First-principles data

We ran EV93 on Ti₂Pt₂GePb in R3m and found that its directionally averaged hole effective mass (harmonic mean) is 0.691 m_e.
We ran GAM on ordered BeS₀.₅Te₀.₅ in I-42d and found that its bulk modulus B is 66 GPa.
We ran EAM (force field) on TiPd₃ in I4/mmm and found that its volume is 15.7 Å³/atom. Measurements on TiPd3 (Pm-3m) find a volume of 13.94 Å³/atom (diffraction).
We ran r2SCAN on Sr₂Ag₃AuAl₆ in P-6m2 and found that its near-Fermi-level density of states (DOS, window half-width ≈ 0.4 eV) is 0.274 states/eV per atom, its maximum zone-centre phonon frequency ω_max of the modelled cell is 362.1 cm⁻¹ and its excess enthalpy over a mechanical mixture of P6/mmm SrAg₂Al₃ and P6/mmm SrAu₂Al₃ is -1.18 meV atom⁻¹.
When Ti2VIr2CuGa2 in P-4m2 is calculated with HISS, the near-Fermi-level density of states (DOS, window half-width ≈ 0.2 eV) is 0.163 states/eV per atom, the spin polarization P close to the Fermi level is 46.43 % and the maximum local spin moment is 2.459 μ_B.
We ran PBEsol on PdPtSn₄ in P4/mmm and found that its lowest zone-center optical phonon frequency (negative if imaginary) is 68.02 cm⁻¹, its phonon-limited basal-plane resistivity at 300 K is 12.82 μΩ cm, its phonon-limited electrical resistivity ρc at 300 K is 11.39 μΩ cm, its e-ph coupling constant is 0.361 and its electron mean free path (EMFP) at 300 K is 11.87 nm.
We ran PBEsol on BaO in P63/mmc and found that its lowest zone-center optical phonon frequency (negative if imaginary) is 76.17 cm⁻¹.
We ran HSEsol on CuAl4InO8 in R3m and found that its bulk modulus B is 199 GPa.
When chalcopyrite copper gallium sulfide is calculated with LDA, the lowest zone-center optical phonon frequency (negative if imaginary) is 89.18 cm⁻¹.
We ran PET-OMat-S (machine-learned potential) on CuAsSe in Pnma and found that its volume is 22.1 Å³/atom. As measured, CuAsSe (Pbcn) has a volume of 21.29 Å³/atom (diffraction).
We ran HSE06 on BaCa₂Al in P4/mmm (using the BaCa₂Mg cell parameters) and found that its avg. Fermi velocity vF is 3.626 10⁵ m/s.
We ran B1WC on CuScO₂ (copper scandium oxide) in Pna2₁ and found that its calculated bandgap is 2.62 eV. Experiment gives CuScO2 (phase not stated) a band gap of 3.5 eV.